[SevenNet-0 (machine-learned potential)] CuAu-ordered GaAlN2, strained +3% in shear between [110] and [001]: energy relative to the unstrained cell = 4.455 meV/atom, shear stress = 4.257 GPa
[PBE0@PBE] elpasolite Cs2LiLaI6 (remark: doubtful: the result may have an error that comes from the set-up or the analysis): calculated smallest direct gap = 7.038 eV
[DFT-PBE] rhombohedral InGa6Sb7 (#160), uniaxial strain ∥ [11-20]: +2%: energy relative to the unstrained cell = 2.197 meV/atom, uniaxial stress, positive in tension = 1.187 GPa
[DFT-PBEsol] L12 ScGa3 (#221) (remark: without LO-TO splitting): highest zone-center phonon = 256 cm-1
[SevenNet-0 (machine-learned potential)] Al3PAs2 (Imm2): volume = 22.6 Å³/atom
[DFT-PBE] trigonal AgInOTe (#156), lattice parameters set to AgInOSe values: mean distance to the nearest neighbour = 2.340 Å, mean distance from the Te site to its 4 nearest neighbours = 2.741 Å
[GFN1-xTB (tight binding)] orthorhombic AlB7P8 (#25): volume = 17.1 Å³/atom
[DFT-PBEsol] tetragonal dibarium stannate (#139), lattice parameters set to Ba2PbO4 values: static dielectric constant = 29.1
[PET-OMat-S (machine-learned potential)] TiWVC2 (R3m): bulk modulus = 239 GPa
[DFT-PBEsol] monoclinic In4AlP5 (#8), uniaxial strain ∥ [010]: -0.75%: electron effective mass = 0.08 m_e
[PBE+D3(BJ)] hexagonal WMoS4 (#187): volume = 17.3 Å³/atom
[DFT-r2SCAN] monoclinic Cd6HgSeTe6 (#8): volume = 34.3 Å³/atom
[DFT-PBEsol] LiAu3 (I4/mmm): calculated band gap = 0.00 eV
[MACE-MPA-0 (machine-learned potential)] monoclinic Ce2Pt2CdPb (#8): formation energy = -0.73 eV/atom
[DFT-PBE] trigonal SnGe3Si8 (#156), uniaxial strain ∥ [0001]: +2%: lattice constant a = 3.965 Å, lattice constant c = 19.94 Å, density = 3.433 g/cm³, mean distance to the nearest neighbour = 2.425 Å, shortest distance from Sn to its first shell of neighbours = 2.530 Å, longest distance from Sn to its first shell of neighbours = 2.648 Å
[SevenNet-l3i5 (machine-learned potential)] lonsdaleite (carbon): volume = 5.7 Å³/atom [lab value: volume 5.56 Å³/atom (diffraction)]
[DFT-PBEsol] Ag3Zn (Pm-3m): density of states within about 0.2 eV of the Fermi level = 0.269 states/eV per atom, mean Fermi velocity = 12.32 10⁵ m/s
[DFT (LDA)] face-centered cubic palladium: elastic constant C44 = 83.23 GPa [lab value: C44 71.73 GPa (cubic, single crystal, 300 K)]
[DFT (LDA)] monoclinic Ge3Sn (#11), biaxially strained by -0.8% in the (001) plane: volume = 24.2 Å³/atom
[PBE0] trigonal yttrium orthoscandate (#156): calculated band gap = 6.01 eV [lab value: YScO3 (amorphous): band gap 6.0 eV (film)]
[DFT-PBEsol] Ta2Nb2SSe7, sheet (remark: doubtful): work function = 4.87 eV
[PET-OMat-S (machine-learned potential)] monoclinic Ge3Si3N8 (#5), biaxially strained by +2.4% in the (010) plane: volume = 10.9 Å³/atom
[DFT-PBE] AuIn4 (Ccce), -0.75% biaxial strain in the (001) plane: longest distance from Au to its first shell of neighbours = 2.899 Å, strain normal to the (001) plane = 0.601 %
[DFT-PBE] orthorhombic TiAl2 (#65), uniaxial strain ∥ [100]: -1.2% (remark: without LO-TO splitting): highest zone-center phonon = 352 cm-1
[optB88-vdW] hexagonal Mo3ReS8 (#187), (0001) biaxial strain, ε∥ = +2.4%, ε⊥ = 0: density of states within about 0.4 eV of the Fermi level = 0.279 states/eV per atom
[non-SCC DFTB (tight binding)] low quartz (silicon(IV) oxide) (remark: without LO-TO splitting): highest zone-center phonon = 1178 cm-1 [lab value: highest zone-centre phonon 1157 cm⁻¹ (1.5 K, infrared reflectivity fit)]
[DFT-PBEsol] cubic calcium dichloride (#225): volume = 24.3 Å³/atom [lab value: CaCl2 (Pnnm): volume 28.09 Å³/atom (diffraction)]
[Stillinger-Weber (force field)] rhombohedral Cd5Zn2SSe6 (#160): elastic constant C44 = 26.75 GPa, Poisson's ratio (Hill average) = 0.272, longitudinal speed of sound in a polycrystal = 4.264 km/s, transverse speed of sound in a polycrystal = 2.388 km/s, elastic Debye temperature = 268.0 K
[DFT-PBE] orthorhombic nickel monosilicide (#59), external pressure of 8 GPa: density of states within about 0.2 eV of the Fermi level = 0.272 states/eV per atom, mean Fermi velocity = 5.787 10⁵ m/s
[DFT-r2SCAN] tetragonal zinc indium telluride (#82), external pressure of 6 GPa: electron effective mass = 0.35 m_e
[DFT-PBEsol] trigonal MgZn2Se3 (#156) (remark: doubtful: it includes the strain energy of another functional's geometry): formation energy = -0.83 eV/atom
[DFT-r2SCAN] cubic CuMg (#221), strained +1.5% in shear between [001] and [110]: lowest optical phonon at the zone centre (negative if imaginary) = 233.3 cm⁻¹